Calculated properties

1. BaSrZn2SiGe in P3m1: PET-MAD-S 1.6 (machine-learned potential) bulk modulus 50 GPa
2. TaH in Cccm: DFT (PBEsol) bulk modulus 219 GPa
3. Ti3RuRh2 in P4/mmm: DFT (PBEsol) bulk modulus 217 GPa
4. NbPdPt in I4mm: HSE06 hybrid DFT bulk modulus 235 GPa
5. Cr2Ni5Pt in I4/mmm: DFT (PBEsol) bulk modulus 230 GPa
6. Be2Cd2S3Te in R3m: DFT (PBEsol) bulk modulus 65 GPa
7. Y2PtGe in Amm2: PET-OMat-S (machine-learned potential) bulk modulus 91 GPa
8. AcLaTl2S4 in P2/m: MACE-MPA-0 (machine-learned potential) bulk modulus 37 GPa
9. ReNi5 in Cmmm: DFT (PBEsol) bulk modulus 259 GPa
10. Ca2MoSeO8 in I-4: r2SCAN meta-GGA bulk modulus 89 GPa
11. MnZn3Te4 in P-42m: DFT (PBEsol) bulk modulus 48 GPa
12. Ca4HgO5 in I4/m: MACE-MPA-0 (machine-learned potential) bulk modulus 100 GPa
13. Mg6NiPtPd4 in I4/mmm: DFT (PBEsol) bulk modulus 110 GPa
14. BaAu2Ga2 in I4/mmm: DFT (PBEsol) bulk modulus 71 GPa
15. theta-Al2Cu in I4/mcm: r2SCAN meta-GGA bulk modulus 114 GPa; vs measured: bulk modulus = 117 GPa (powder, equation of state fit)
16. LaYSbSe in P2/m: DFT (PBEsol) bulk modulus 69 GPa